DFT results

- orthorhombic ReMo₂NbS₈ (space group Pmm2): DFT (LDA) DOS near EF (about ±0.4 eV) 0.392 states/eV per atom
- monoclinic GeBiGaTe₄ (space group C2/m): r²SCAN+rVV10 DOS near EF (about ±0.4 eV) 0.301 states/eV per atom
- L12 Cu₃Pt: SG4 DOS near EF (about ±0.4 eV) 0.506 states/eV per atom
- tetragonal CuY₂O₄ (space group I4/mmm): DFT-PBEsol DOS near EF (about ±0.4 eV) 0.114 states/eV per atom
- CaPd4Ga6 (space group P-6m2), Al substituting for Ga (11-fold site), 16.7% Al: DFT (LDA) DOS near EF (about ±0.4 eV) 0.347 states/eV per atom
- MgV2O4 (space group Imma): DFT-PBEsol DOS near EF (about ±0.4 eV) 0.462 states/eV per atom, spin polarization P close to the Fermi level 80.45 %, largest atomic spin magnetic moment 1.739 Bohr magnetons; vs expt.: MgV2O4 (tetragonally distorted spinel, I-4m2): ordered moment 0.47 μB (for V, neutron diffraction)
- Y8SbTe4Se3 (space group R-3m): rev-vdW-DF2 DOS near EF (about ±0.4 eV) 0.452 states/eV per atom
- monoclinic Ir₆Ti₆Zr₅Y (space group Cm), pair in the middle configuration: vdW-DF2 DOS near EF (about ±0.4 eV) 0.844 states/eV per atom